Neutral interstitial oxygen (O(i)) in At1 Cs4 O5 in I4 (30 atoms/cell) was studied in HSEsol (remark: doubtful: the average over energy may be far from the value at the Fermi level itself, and can even change the other way), where its density of states within about 0.4 eV of the Fermi energy equals 0.232 states/eV per atom.
The (100) surface of Cr1 F6 In1 Sc1 in C2 (5.8 Å slab) was studied in r2SCAN+rVV10 (remark: doubtful: it includes the strain energy of another functional's geometry), where its γ_surf equals 0.23 J m-2.
Within DFT-r2SCAN, O substituting for N in Zr6In2N in Fm-3m (1 in 4) is found to have a lattice parameter a of 9.003 Å, a ⟨d⟩ from the doped site to its 6 NNs of 2.293 Å and a ΔV_atom/V_atom of -0.140 %.
Within rVV10, Mo1 S8 Ti2 W1 in Imm2 (remark: doubtful: the average over energy may be far from the value at the Fermi level itself, and can even change the other way) is found to have a density of states within about 0.4 eV of the Fermi energy of 0.315 states/eV per atom.
Within PET-OMat-S+D3(BJ) (machine-learned potential), Ag1 Cu2 Li3 P2 S8 in C2 is found to have a formation enthalpy of -0.68 eV/atom.
Within DFT-r2SCAN, the (100) surface of Nb1 Sb1 Ti1 in I4mm (3.5 Å slab) is found to have a γ_surf of 1.74 J m-2.
Neutral interstitial rhodium (Rh(i)) in As2 Rh2 Y1 in P4/nmm (30-atom supercell, elemental reference states) was studied in DFT-r2SCAN, where its formation energy equals 1.77 eV.
Al2 As2 In1 P1 in C2/m was studied in optB88-vdW, where its density of states within about 0.4 eV of the Fermi energy equals 0.367 states/eV per atom.
Within DFT-r2SCAN, a neutral B interstitial in Au5InGe in P4/mmm (28-atom cell, from the pure elements) is found to have a formation energy of 1.57 eV.
The (100) surface of Pd2PtSn2 in Cmc21 (6.5 Å film) was studied in DFT-r2SCAN, where its work function φ equals 4.57 eV.
Hg1 Se3 Te1 Zn3 in P3m1 was studied in vdW-DF2, where its calculated ε(lowest unoccupied) − ε(highest occupied) equals 0.000 eV.
Within DFT-r2SCAN, a sheet of WMoTe4 in Cmm2 (3 layers) is found to have an ionization potential (IP) of 4.93 eV.
A substitutional molybdenum atom (Mo(Rh)) in Rh (substitution level 1/27) was studied in vdW-DF-C09 (remark: doubtful: it includes the strain energy of another functional's geometry), where its substitution energy E_sub equals -1.24 eV.
LiBi3O4At2 in Amm2 was studied in PET-MAD-S 1.6+D3(BJ) (machine-learned potential), where its VRH shear modulus G equals 31.54 GPa, its Young's modulus E in the Hill approximation equals 77.85 GPa, its Poisson's ratio (Voigt–Reuss–Hill average) equals 0.234, its longitudinal sound velocity v_l (polycrystalline) equals 3.236 km s⁻¹, its S-wave velocity of the polycrystalline material equals 1.906 km s⁻¹ and its Debye temperature from elastic constants equals 226.6 K.
Within r2SCAN+rVV10, O4 V1 W1 in I41md is found to have a density of states within about 0.4 eV of the Fermi energy of 0.357 states/eV per atom.
Within MACE-MPA-0 (machine-learned potential), the (001) surface of Mn1 Ni2 in I41/amd (16.2 Å slab) is found to have a γ_surf of 2.01 J m-2.
An iron atom occupying a mercury lattice site (Fe(Hg)) in montroydite (HgO) (substitution level 1/16) was studied in rVV10 (remark: doubtful: the moment doesn't fit the electron count, so bands are partly filled on this k-mesh), where its net spin magnetization integrated over the cell equals 4.857 μB and its maximum site-projected spin moment equals 3.535 μB.
Within DFT-HSE06, the (100) surface of Ba1 La1 N1 O1 in Pca21 (7.4 Å slab) is found to have a calculated minimum direct band gap of 1.426 eV.
D024 TiPd3 in P63/mmc was studied in r2SCAN+SOC, where its formation enthalpy equals -0.67 eV/atom. In the lab, it shows a formation enthalpy of -0.674 eV per atom.
Within DFT-PBEsol, Cd1 La1 Mg5 Y1 in P4/mmm is found to have a density of states within about 0.4 eV of the Fermi energy of 0.463 states/eV per atom, a VRH shear modulus G of 27.44 GPa, a Young's modulus E in the Hill approximation of 67.94 GPa, a C11 of 87.43 GPa, a C12 of 9.73 GPa and a C13 of 32.56 GPa.
Within DFT-r2SCAN, Al substituting for Co in Sc4IrCo2 in R-3m (1 in 8) is found to have a substitution energy E_sub of -0.62 eV.
Within PET-MAD-S 1.6 (machine-learned potential), Ag1 Sc4 Zn1 in P4/mmm is found to have an atomic volume of 21.4 Å3/atom.
Within HSE12s, Zr2ZnAl in Amm2 is found to have a calculated band-gap energy of 0.00 eV.
The (11-20) surface of Ag1 As2 Au1 Ca2 in P-6m2 (4.4 Å slab) was studied in r2SCAN+SOC, where its calculated band-gap energy equals 0.67 eV.
Within WC, Ag1 Sn1 in P63/mmc is found to have a density of states within about 0.4 eV of the Fermi energy of 0.368 states/eV per atom.
Within DFT-PBEsol, neutral copper on the aluminum site (Cu(Al)) in Al3 Cu4 in R-3 (supercell of 28 atoms, under aluminum-rich conditions) is found to have a formation energy of 0.26 eV.
Within DFT-r2SCAN, a sulfur atom occupying a selenium lattice site (S(Se)) in Sc2 Se1 in P63/mmc (substitution level 1/8) is found to have a density of states within about 0.4 eV of the Fermi energy of 1.263 states/eV per atom.
Within DFT-HSE06, Cl3 K1 in P-1 is found to have a calculated maximum bandgap in the neighbourhood of the Fermi energy of 3.733 eV and a calculated ε(lowest unoccupied) − ε(highest occupied) of 3.733 eV.
A neutral nickel vacancy (V(Ni)) (next to 6 Fe, 4 Ni and 2 Si) in Fe5 Ni6 Si1 in C2/m (24 atoms/cell) was studied in DFT-HSE06, where its density of states within about 0.4 eV of the Fermi energy equals 0.335 states/eV per atom, its spin polarisation near the Fermi level equals -34.10 %, its net spin magnetization integrated over the cell equals 37.19 μB and its maximum site-projected spin moment equals 3.286 μB.
Within WC, the (010) surface of S5 Sc5 Se1 in P-1 (5.5 Å slab) is found to have a density of states within about 0.2 eV of the Fermi energy of 0.376 states/eV per atom.
Neutral magnesium on the zinc site (Mg(Zn)) in Ca2 Mg3 Zn1 in P63/mmc (36-atom supercell, elemental reference states) was studied in DFT-r2SCAN, where its formation energy equals 0.30 eV.
Within r2SCAN+rVV10+SOC, La3ZnIn2 in P4/mmm (remark: doubtful: it includes the strain energy of another functional's geometry) is found to have a formation enthalpy of -0.54 eV/atom.